Computed values

Within r²SCAN+D3(BJ), α-Bi2Pd [C2/m] (started as P-1) is found to have a crystallographic density D_x of 11.59 g/cm3, a mean NN distance of 2.846 Å, an a of 12.74 Å, a unit-cell parameter b of 4.266 Å, a unit-cell edge length c of 5.683 Å and a conventional-cell β of 103.3 deg. Experiment gives Bi2Pd (C2/m) a density of 11.65 g/cm³ (α, X-ray density) and a = 12.75, b = 4.29, c = 5.67 Å (single crystal, single-crystal X-ray films, on the paper's own axes).
Cu2Se2Tl [I4/mmm, #139] was studied in r2SCAN meta-GGA (remark: doubtful: it includes the strain energy of another functional's geometry), where its enthalpy of formation equals -0.30 eV atom⁻¹. In experiments on it, the formation enthalpy is -0.2459 eV/atom (298 K, EMF of cells with a Cu+ solid electrolyte).
Zn2SSe [R3m] was studied in vdW-DF-C09, where its cell volume per atom equals 20.7 Å³/atom.
theta-NTa [P-6m2, #187] was studied in DFT (PBE), where its enthalpy of formation equals -1.13 eV atom⁻¹. When NTa (phase not stated) is measured, the formation enthalpy is -252.3 kJ/mol, or -1.307 eV/atom (298 K).